Calculated properties

| Formula | Symmetry | Case | Method | Remark | Result | measured |
|---|---|---|---|---|---|---|
| Al1 Hf1 Rh4 Zn2 | P4/mmm, tetragonal | - | r2SCAN | - | E_f -0.89 eV atom⁻¹ | - |
| Lu4 S1 | R-3m, rhombohedral | - | r²SCAN+SOC | - | E_f -0.81 eV atom⁻¹ | - |
| F1 H2 Li3 | P-3m1, trigonal | - | r2SCAN | - | mh* (harmonic average over directions) 1.192 mₑ | - |
| MnNiIrSn | Pmmm | - | PBEsol | - | E_f -0.11 eV atom⁻¹ | - |
| C1 Ga1 Ta1 Ti1 | P-3m1, trigonal | biaxial ε∥ = +1.5%, (0001) plane | r2SCAN | - | mean atomic volume 14.2 Å³/atom | - |
| Hf1 S3 | P21/m, monoclinic | - | rev-vdW-DF2 | - | calculated direct band gap 1.204 eV | Hf1 S3 (monoclinic ZrSe3-type, P21/m): smallest direct gap = 2.3 eV (nanostructure, UV-vis-NIR absorption) |
| Ag4 As2 Sr1 | R-3m, rhombohedral | - | HSE06 | - | DOS within ~0.2 eV of EF 0.054 states/eV per atom | - |
| Al1 Ca1 Co1 Si2 | I-4m2, tetragonal | - | r2SCAN | - | calculated E_gap 0.00 eV | - |
| Au1 Ca1 Li1 | Imm2, orthorhombic | at a pressure of 3 GPa | r2SCAN | - | a-axis length 4.411 Å; b-axis lattice constant 7.340 Å; c lattice constant 7.621 Å; density 6.567 g/cm^3; mean NN distance 2.750 Å; distance from lithium to the closest atom in its first coordination shell 2.575 Å | - |
| Ag1 Sc1 Y2 | P4mm, tetragonal | - | PBEsol | - | bulk modulus 55 GPa | - |
| Ag1 Br1 H3 N1 | P21/m, monoclinic | - | PET-MAD-S 1.6 (machine-learned potential) | - | mean atomic volume 14.4 Å³/atom | volume = 13.75 Å³/atom (100 K, diffraction) |
| zinc-blende PbTe | F-43m | - | r2SCAN | - | largest normal-mode wavenumber at the simulation cell's Brillouin-zone center 103.2 cm⁻¹ | - |
| Ga1 N4 Sc2 Y1 | Cmmm, orthorhombic | (001) biaxial strain, ε∥ = -2.4%, ε⊥ = 0 | PBEsol | - | E(ε) − E(0) 20.91 meV atom⁻¹; ⟨σ∥⟩ (tension positive) -12.38 GPa | - |
| Mg5 Te6 Zn1 | P-31m, trigonal | ε_[0001] = +2%, uniaxial | PBEsol | - | min. optical phonon freq. at Γ (imag. as negative) 53.01 cm⁻¹ | - |
| Li1 Na1 Se2 Zn1 | P3m1, trigonal | - | PBEsol | doubtful | average high-frequency dielectric constant 5.815; lattice thermal conductivity at 300 K, averaged over x, y and z 2.917 W/m·K; phonon thermal conductivity perpendicular to the c-axis at 300 K 3.698 W/m·K; phonon thermal conductivity along the c-axis at 300 K 1.355 W/m·K; average lattice thermal conductivity of the isotopically pure crystal at 300 K 2.971 W/m·K; long-wavelength refractive index n∞ averaged over polarisation directions 2.411 | - |
| C1 Hf1 Si1 V1 | Pmn21, orthorhombic | - | PBEsol | - | bulk modulus 146 GPa | - |